Calculated properties

| crystal | space group | system | observed | theory | remark | result |
|---|---|---|---|---|---|---|
| trigonal CdBeSSe | #156 | - | - | revPBE | - | mean electron effective mass 0.18 m_e |
| tetragonal AlAgTe2 | #122 | - | - | PET-OMAD-S (machine-learned potential) | - | elastic constant C44 22.32 GPa; Poisson's ratio (Hill average) 0.345; longitudinal speed of sound in a polycrystal 3.583 km/s; transverse speed of sound in a polycrystal 1.741 km/s; elastic Debye temperature 187.4 K |
| tetragonal LiBGeO4 | #82 | - | - | PET-OMat-S (machine-learned potential) | - | lowest optical phonon at the zone centre (negative if imaginary) 222.7 cm⁻¹; mean lattice thermal conductivity at 300 K 17.31 W/(m K); lattice thermal conductivity across the c axis at 300 K 17.03 W/(m K); lattice thermal conductivity along the c axis at 300 K 17.86 W/(m K); mean lattice thermal conductivity at 300 K with a single isotope of each element 17.99 W/(m K) |
| NbIr3 | Pm-3m | - | volume 14.75 Å³/atom (diffraction) | DFT (LDA) | - | volume 14 Å³/atom |
| trigonal CuPt2 | #164 | - | - | DFT (r2SCAN) | - | resistivity from phonons at 300 K (in the basal plane) 6.134 μΩ cm; resistivity from phonons at 300 K (along c) 7.620 μΩ cm; electron-phonon coupling constant λ 0.292; electrons' mean free path at 300 K 10.87 nm |
| tetragonal Mo2Ta | #139 | - | - | DFT (PBE) | - | volume 17 Å³/atom |
| zinc-blende GaAs | F-43m | - | band gap 1.43 eV (bulk) | GW (G0W0 from LDA) | - | calculated smallest direct gap 0.981 eV |
| zinc-blende AlAs | - | - | smallest direct gap 3.02 eV | PBE+D3 | - | calculated smallest direct gap 1.896 eV |
| GeSi3 | P-4m2 | +1.2% biaxial strain in the (110) plane | - | DFT (PBEsol) | - | transverse speed of sound in a polycrystal 4.351 km/s; elastic Debye temperature 519.6 K |
| tetragonal ordered Sc0.25In0.25Al0.5N | #99 | - | - | DFT (PBEsol) | without LO-TO splitting | highest zone-center phonon frequency 759 cm-1 |
| tetragonal Ni2LuB2C | #139 | - | plasma energy 4 eV (single crystal), plasma energy 3.3 eV (in the basal plane, infrared reflectance) | DFT (r2SCAN) | - | density of states within about 0.2 eV of the Fermi level 0.473 states/eV per atom; Drude plasma energy (mean over directions) 4.804 eV; Drude plasma energy (in the basal plane) 4.879 eV; Drude plasma energy (along c) 4.651 eV; resistivity times mean free path, ρλ (mean over directions) 9.579 10⁻¹⁶ Ω m²; resistivity times mean free path, ρλ (in the basal plane) 9.525 10⁻¹⁶ Ω m² |
| trigonal ordered Ga0.5Al0.5N | #156 | -2.4% (0001) biaxial strain | - | DFT (PBEsol) | - | mean electron effective mass 0.25 m_e |